DFT results

Q: What does r²SCAN give for ordered In₀.₈Ga₀.₂P (space group I4̄, No. 82)?
A: The calculated band gap Eg is 1.23 eV.
Experiment gives In0.8Ga0.2P (alloy, F-43m) a band gap of 1.54 eV (single crystal, 300 K, direct, absorption).

Task: estimate the WC result for lithium gold carbide (LiAuC₂) (space group P6̄m2, No. 187).
Answer: calculated band gap Eg 1.27 eV

Q: What does HSE06 give for HfZrS4 (space group C2/c)?
A: The calculated band gap Eg is 1.74 eV.

Q: What does optB88-vdW give for Ti₂NbAl₂ intermetallic (space group Amm2, No. 38) (in the unit cell of Ti₂VAl₂)?
A: The calculated band gap Eg is 0.00 eV.

Task: estimate the HSE03 result for BHf₃N₂ (space group Immm, No. 71) (-0.75% (001) biaxial strain).
Answer: calculated band gap Eg 0.00 eV

Task: estimate the r²SCAN result for YbNi4Cd (space group F-43m) (-1% biaxial strain in the (111) plane).
Answer: calculated band gap Eg 0.00 eV

Task: estimate the r2SCANh result for S₂TeZn₃ (space group I4̄m2, No. 119) (+1.2% (001) biaxial strain).
Answer: calculated band gap Eg 2.23 eV

Task: estimate the HSE06 result for GeMoN₄Na₂ (space group I4̄, No. 82) (uniaxial strain ε = +0.8% along [001]).
Answer: calculated band gap Eg 2.83 eV

Q: What does revPBE0 give for lithium hafnium rhodium germanide (LiHfRhGe) (space group F4̄3m, No. 216)?
A: The calculated band gap Eg is 2.70 eV.

Q: What does LDA (VWN) give for YPdAu₄ intermetallic (space group R3m, No. 160)?
A: The calculated band gap Eg is 0.00 eV.

Task: estimate the HSE06 result for indium aluminum nitride (In₂AlN₃) (space group I4̄m2, No. 119).
Answer: calculated band gap Eg 1.55 eV

Task: estimate the HSE12 result for In₂S₃ (diindium trisulfide) (space group Imm2, No. 44) (+2% [100] uniaxial strain, lateral dimensions fixed).
Answer: calculated band gap Eg 2.20 eV
Experimentally, unstrained In2S3 (beta, tetragonal, I41/amd) has a band gap of 2.0 eV (single crystal, optical absorption).

Task: estimate the HSE06 result for Al4PAsSb2 (space group R3m).
Answer: calculated band gap Eg 1.19 eV

Q: What does HSE06 give for TiNb₂Mo₃ intermetallic (space group Cmm2, No. 35) (+1.2% (100) biaxial strain)?
A: The calculated band gap Eg is 0.00 eV.

Task: estimate the SCAN result for ordered Cd₀.₂₅Zn₀.₇₅O (space group P4̄m2, No. 115) (uniaxial strain ε = +1% along [001]).
Answer: calculated band gap Eg 0.59 eV
In experiments on Cd0.25Zn0.75O (alloy, P63mc), the band gap is 2.46 eV (film, near-band-edge luminescence).

Task: estimate the HSE06 result for strontium calcium oxide (SrCa₂O₃) (space group P3̄m1, No. 164).
Answer: calculated band gap Eg 5.00 eV

Task: estimate the MS-B86bl result for Au2PtZn4 (space group R-3m).
Answer: calculated band gap Eg 0.00 eV

Q: What does r2SCAN+rVV10 give for Ti₂WNi intermetallic (space group Immm, No. 71)?
A: The calculated band gap Eg is 0.00 eV.

Task: estimate the PBEsol+SOC result for Sr₂PdCu intermetallic (space group R3m, No. 160).
Answer: calculated band gap Eg 0.00 eV

Q: What does revPBE0 give for SnGeTiO6 (space group P312) (on the lattice of SnGeSiO6)?
A: The calculated band gap Eg is 5.51 eV.

Task: estimate the r²SCAN result for hafnium titanium zirconium nitride (Hf₃TiZr₄N₂) (space group Fmmm, No. 69).
Answer: calculated band gap Eg 0.00 eV

Task: estimate the LDA result for Rb2MgCl2Br2 (space group I4/mmm).
Answer: calculated band gap Eg 3.97 eV

Task: estimate the HSE06 result for titanium niobium boride (Ti₂NbB₂) (space group P4/mbm, No. 127) (in the unit cell of Ti₂VB₂).
Answer: calculated band gap Eg 0.00 eV

Task: estimate the DD-RSH-CAM result for Mg₃SSe₂ (space group Immm, No. 71) (at a pressure of 2.5 GPa).
Answer: calculated band gap Eg 3.23 eV